- tetragonal spinel zinc manganite: r2SCAN+U calculated band-gap energy 1.48 eV; vs lab value: band gap = 1.7 eV (spinel, p-type)
- Ba2FeAl3O8 in #143: r2SCAN+U calculated band-gap energy 3.59 eV
- BaNiS2 in #129: PBE mass per unit volume 4.95 g/cm^3, energy relative to competing phases 29 meV/atom, atomisation energy per atom 4.42 eV/atom, total DOS at the Fermi energy 0.35 per eV per atom; vs lab value: density = 4.93 g/cm³ (tetragonal, single crystal, from cell volume, X-ray)
- chromium(III) fluoride in #136: r2SCAN+U largest atomic magnetic moment 2.40 Bohr magnetons, volume magnetization μ0M 0.00 T, lowest energy among non-FM spin configurations, referenced to FM -12.7 meV per magnetic atom; vs lab value: CrF3 (rhombohedral VF3 type, R-3c): ordered moment = 3 μB (for Cr, neutron diffraction)
- Na2CuBe3P3 in #8: r2SCAN+rVV10 compression modulus 63 GPa
- Ti4NbO5 in #12: r2SCAN volume 10.9 Å³ per atom
- LaNi5P3 in #63: PBE formation enthalpy -0.83 eV/atom
- CaVP2Se6 in #146: r2SCAN+rVV10 formation enthalpy -0.79 eV/atom
- CuTaMo2S6 in #193: PBE mass per unit volume 6.01 g/cm^3, energy relative to competing phases 38 meV/atom, atomisation energy per atom 5.10 eV/atom
- Li2Mg(CO3)2 in #148: HSE06 calculated smallest direct band-gap energy Eg,dir 7.34 eV
- Cs2CoMnS4 in #44: r2SCAN calculated band-gap energy 0.29 eV
- sodium aluminate in #33: r2SCANh net magnetization 0.00 μB per atom
- Sr2HfTiO6 in #103: r2SCAN net magnetization 0.00 μB per atom
- double perovskite Cs2CuInBr6: r2SCAN+rVV10 mass per unit volume 5.01 g/cm^3, energy relative to competing phases 24 meV/atom, atomisation energy per atom 3.06 eV/atom
- body-centered cubic vanadium: PBE formation enthalpy 0.00 eV/atom
- K2SiSe3 in #12: r2SCAN+rVV10 mass per unit volume 3.15 g/cm^3, energy relative to competing phases -16 meV/atom, atomisation energy per atom 3.59 eV/atom
- Ba3P4 in Fdd2: r2SCAN volume 30.4 Å³ per atom; vs lab value: volume = 29.74 Å³/atom (diffraction)
- AlVO3 in R3c: r2SCAN+rVV10 calculated band-gap energy 0.62 eV
- Tl2CoBr4 in #11: r2SCAN+rVV10 formation enthalpy -0.82 eV/atom
- TlNbOCl4 in #5: r2SCAN+rVV10 net magnetization 0.00 μB per atom
- Li2ClF in R-3m: r2SCAN formation enthalpy -2.48 eV/atom
- Zr2ZnGa7 in Immm: PBE volume 17.9 Å³ per atom
- BaSrLu2O5 in #63: r2SCAN calculated smallest direct band-gap energy Eg,dir 3.59 eV
- NbSiCl8 in C2/m: r2SCAN+rVV10 formation enthalpy -1.55 eV/atom